Simulation summary

NaCuZrS3 (Cmcm, orthorhombic); DFT (r2SCAN); ε∞ (r2SCAN) 7.80
CsYHgSe3 (Cmcm, orthorhombic); DEVSIM, from AMSET on HSE06's bands; NMOS drive current 431 μA/μm
Mn4C (Pm-3m, cubic); DFT (r2SCAN); site magnetic moment (max.) 4.33 Bohr magnetons; magnetic polarization J 1.00 T; spin polarization ratio at the Fermi energy (absolute value) 22 %; energy of the lowest non-ferromagnetic order relative to the ferromagnetic state -228 meV per magnetic atom
Ba4SnSb (I4_1/amd, tetragonal), pH: 7; a Pourbaix diagram (r2SCAN, with tabulated energies of ions and oxides); thermodynamic driving force for aqueous decomposition at pH 7 and a potential of 1.23 V 5.96 eV atom⁻¹; proportion of atoms other than O and H forming aqueous or gaseous species at 1.23 V and pH 7 58 %; volume ratio of oxygen-containing solid products to the parent phase at pH 7 and 1.23 V 0.4
SrZrO3 (Pnma); r2SCAN with independent particles and HSE06's gap, at 589 nm; birefringence Δn at 589 nm for a photon energy below the direct gap 0.010; n at 589 nm (for ħω < direct Eg) 2.02
SmInS3 (Pnma, orthorhombic); r2SCAN+rVV10; enthalpy of formation -1.6 eV atom⁻¹
CaIn2N2 (R-3m, rhombohedral); hybrid DFT (HSE06); computed smallest direct gap 1.31 eV
Sb5Se (Imm2, orthorhombic); r2SCAN+rVV10, with independent particles; film extinction coefficient at 365 nm 3.24; real part of the film's complex refractive index at 365 nm 0.98
9R-BaMnO3; DFT (r2SCAN); enthalpy of formation -2.6 eV atom⁻¹
Sr2ZnWO6 (I4/m, tetragonal); hybrid DFT (HSE06); computed band gap 4.6 eV
Cu2GaBSe4 (I-4, tetragonal); r2SCAN+rVV10; crystallographic density Dx 5.70 g/cm^3; signed distance to the hull of all other phases (positive above) 30 meV/atom; E_coh 3.90 eV atom⁻¹
B1 RbF; r2SCAN0; enthalpy of formation -2.9 eV atom⁻¹; vs lab value: formation enthalpy = -557.7 kJ/mol (298 K)